Computed values

Sr<sub>3</sub>Fe<sub>3</sub>Si<sub>2</sub>NbO<sub>14</sub> [P321, trigonal], spins 120° order by r²SCAN => magnetic moment per atom 0.00 Bohr magnetons per atom
La<sub>3</sub>Fe<sub>2</sub>O<sub>7</sub> [I4/mmm, tetragonal] by GGA-PBEsol => magnetic moment per atom 0.43 Bohr magnetons per atom
CaPuO<sub>4</sub> [R-3m, rhombohedral] by PBEsol+U => magnetic moment per atom 0.33 Bohr magnetons per atom
Cu<sub>2</sub>GaVS<sub>4</sub> [I-4, tetragonal] by GGA-PBEsol => magnetic moment per atom 0.25 Bohr magnetons per atom
LiCaFe<sub>2</sub>F<sub>7</sub> [Imma, orthorhombic] by PBE+U => magnetic moment per atom 0.00 Bohr magnetons per atom
zincblende MnTe, +1.5% biaxial strain in the (111) plane, other dimensions held by DFT-LDA => magnetic moment per atom 2.30 Bohr magnetons per atom
Co<sub>2</sub>Rh<sub>5</sub>Pt [I4/mmm, tetragonal] by MS-PBEl => magnetic moment per atom 0.75 Bohr magnetons per atom
FeIr<sub>2</sub>Zn [P4/mmm, tetragonal], +3% biaxial strain in the (001) plane, other dimensions held by MVS => magnetic moment per atom 0.03 Bohr magnetons per atom
cubic SrRuO<sub>3</sub> by GGA-PBEsol => magnetic moment per atom 0.29 Bohr magnetons per atom; vs measured: SrRuO3 (orthorhombic perovskite, Pnma): saturation moment per atom 0.32 μB (single crystal, magnetization)
ThCr<sub>2</sub>Ge<sub>2</sub> [I4/mmm, tetragonal], at 7.5 GPa by GGA-PBEsol => magnetic moment per atom 0.00 Bohr magnetons per atom
Fe<sub>3</sub>Pt<sub>2</sub>Ni [C2/m, monoclinic], at 9 GPa by WC => magnetic moment per atom 1.56 Bohr magnetons per atom
ScCrFe<sub>2</sub>C [P4/mmm, tetragonal] by HSE => magnetic moment per atom 1.23 Bohr magnetons per atom
CrVMoN3 [P3m1], on the lattice of CrVZrN3 by PBEsol+SOC (remark: doubtful) => magnetic moment per atom 0.19 Bohr magnetons per atom
Co<sub>8</sub>Pt [I4/mmm, tetragonal], +1% uniaxial strain along [110] by GGA-PBEsol => magnetic moment per atom 1.50 Bohr magnetons per atom
HfVO4 [I-4m2], on the lattice of HfSnO4 by GGA-PBEsol => magnetic moment per atom 0.17 Bohr magnetons per atom
Re₂SSeTe₂ [R3m, #160] by r²SCAN+rVV10 => magnetic moment per atom 0.31 Bohr magnetons per atom
Li14MnCuO9 [P3], +3% biaxial strain in the (0001) plane by HSE => magnetic moment per atom 0.24 Bohr magnetons per atom
FeBiO<sub>4</sub> [I4<sub>1</sub>/a, tetragonal] by GGA-PBEsol => magnetic moment per atom 0.50 Bohr magnetons per atom
Ti<sub>2</sub>WMn<sub>3</sub> [P4/mmm, tetragonal] by PBEsol+SOC => magnetic moment per atom 0.10 Bohr magnetons per atom
TiFePb<sub>2</sub>O<sub>6</sub> [Fm-3m, cubic] by TM => magnetic moment per atom 0.20 Bohr magnetons per atom
Cr3Fe [Cmcm], -2.4% biaxial strain in the (001) plane by GGA-PBEsol => magnetic moment per atom 0.41 Bohr magnetons per atom
MgCdCoAs<sub>2</sub>O<sub>8</sub> [P1, triclinic], -0.8% biaxial strain in the (001) plane by GGA-PBEsol => magnetic moment per atom 0.23 Bohr magnetons per atom
FeCo3Al2 [P4/mmm], +1% uniaxial strain along [001] by MGGAC => magnetic moment per atom 0.89 Bohr magnetons per atom
GdPd<sub>2</sub>Si<sub>2</sub> [I4/mmm, tetragonal], -3% uniaxial strain along [001] by r²SCAN => magnetic moment per atom 1.43 Bohr magnetons per atom